Formula & Symmetry & Case & Method & Volume [Å3/atom] & experimental value \\
\hline
MgLu2O4 & Cmce & - & HSE06 & 12 & - \\
In₂Al₂N₃As & No. 35 & - & PBEsol+D3 & 15 & - \\
Sc₄Ru & No. 87 & - & HSE06 & 22 & - \\
Gd₂In₂Se₅S & No. 8 & - & HSE06+D3(BJ) & 27 & - \\
InAlAsSb & No. 25 & -3.6% isotropic strain within the (100) plane & PBEsol & 27 & - \\
La₂O₂BrI & No. 99 & - & HSE06 & 27 & - \\
2H-tungsten diselenide & No. 194 & pressurized to 4.5 GPa & LDA & 18 & WSe2 (P63/mmc) at ambient pressure: volume = 20.26 Å³/atom (diffraction) \\
Li2Ca4PNSe2 & I4/mmm & - & r2SCAN+D3(BJ)-ATM & 21 & - \\